Simulation summary

With DFT-PBE, we obtain for ZrN [P63/mmc, #194] (+1.5% biaxial strain in the (10-10) plane) a softest optical mode frequency at q = 0 (negative if unstable) of 156.8 1/cm.
Experiment gives SnCaO3 (Pnma) an optical gap of 4.44 eV (at an unstated temperature). Calculations on SnCaO3 [P4mm, #99] with PBE0@PBE yield a computed electronic band gap of 4.28 eV.
With MACE-MPA-0 (machine-learned potential), we obtain for CoNiSi2Bi2 [R3m, #160] (remark: without LO-TO splitting) a maximum zone-center phonon frequency (no LO-TO splitting) of 254 1/cm.
Calculations on Mn2OTe [Pmm2, #25] with DFT-PBEsol yield a mean Fermi velocity ⟨vF⟩ of 3.109 10⁵ m/s and a largest local magnetic moment (spin contribution) of 3.516 μ_B.
With MACE-MPA-0 (machine-learned potential), we obtain for HfSiN2O [P21, #4] a softest optical mode frequency at q = 0 (negative if unstable) of 96.55 1/cm.
In experiments on unstrained GaN (P63mc), the band gap is 3.44 eV (direct). With HSE06@PBE, we obtain for wurtzite GaN [P63mc] (+1% biaxial strain in the (0001) plane, other dimensions held) a computed electronic band gap of 3.06 eV.
With DFT-PBEsol, we obtain for HgZnS2 [P3m1] (+0.8% uniaxial strain along [0001]) a computed direct band gap of 0.231 eV.
With PBE0@PBE, we obtain for Al2PAs [P-4m2, #115] a computed electronic band gap of 2.58 eV.
With rev-vdW-DF2, we obtain for AgGaTe2 [R3m] a density of electronic states g(E) within roughly 0.2 eV on either side of the Fermi level of 0.587 states/eV per atom and a mean Fermi velocity ⟨vF⟩ of 6.231 10⁵ m/s.
Calculations on a sheet of GeSb2STe3 (+0.8% uniaxial strain along a shortest lattice vector) with DFT (r2SCAN) (remark: doubtful) yield a VBM depth below vacuum of 4.51 eV.
Calculations on RuFe [P4/nmm, #129] (+3% biaxial strain in the (001) plane) with MACE-MPA-0 (machine-learned potential) yield a volume per atom of 13.0 Å^3/atom.
With DFT-PBEsol, we obtain for Ba2TiPbO6 [P4/mmm] (remark: doubtful: the gap is so narrow that the bands may be crossed or inverted) a computed direct band gap of 0.368 eV.
With DFT-PBEsol, we obtain for Ti2WHfSi4 [Pm, #6] a cell parameter a of 4.993 Å, a lattice constant b of 3.703 Å, a lattice parameter c of 6.436 Å, a density of 7.962 g/cm3, a mean nearest-neighbour (NN) spacing of 2.484 Å and a β (conventional cell) of 91.20 degrees.
With PET-OMat-S (machine-learned potential), we obtain for W2NbTaO8 [Cmm2, #35] (+1% biaxial strain in the (010) plane) (remark: doubtful: it relaxed to a cell whose proportions differ from the given one's by over 8%) an E_strain of 3.838 meV/atom and a ⟨σ∥⟩ (tension positive) of 4.713 GPa.
Calculations on ZrTiGe2Si2 [F222] (+1.5% biaxial strain in the (001) plane) with DFT-PBE yield a maximum distance from Si to its first-shell neighbors of 2.987 Å and an εzz (z normal to the (001) plane) of -0.442 %.
Calculations on CuNi2 [I4/mmm, #139] (+2% biaxial strain in the (001) plane, other dimensions held) with DFT-PBEsol yield a computed electronic band gap of 0.00 eV.
Calculations on Ta3NbIr4 [I4/mmm] with DFT-PBE yield a density of electronic states g(E) within roughly 0.2 eV on either side of the Fermi level of 0.777 states/eV per atom.
With DFT (LDA), we obtain for MoSTe [R3m] a volume per atom of 20.2 Å^3/atom.
Calculations on Ni5Sc [P6/mmm, #191] (+1.2% biaxial strain in the (10-10) plane) with SevenNet-0 (machine-learned potential) yield an E_strain of 3.253 meV/atom and a ⟨σ∥⟩ (tension positive) of 3.345 GPa.
Calculations on Co6GeSi2 [P-62m, #189] with DFT-PBE yield a magnetic moment of 0.58 μ_B/atom.
When MgSiO3 (enstatite, Pbca) is measured, the band gap is 8.8 eV (300 K, normal-incidence specular reflectance). Calculations on MgSiO3 [C2/m, #12] with PBE0@PBE yield a computed electronic band gap of 7.45 eV.
Calculations on half-Heusler SnAuLu (-1.6% uniaxial strain along [001]) with PET-OMAD-S (machine-learned potential) yield an E_strain of 1.953 meV/atom and a stress along the uniaxial loading direction (positive for tension) of -1.644 GPa.
Calculations on Sc2YN3 [Cmcm, #63] with DFT-PBE yield a bulk modulus of 148 GPa.
Calculations on LiNbO3-type TiMnO3 (-1.5% biaxial strain in the (0001) plane) with DFT-PBE yield a magnetic moment of 0.00 μ_B/atom.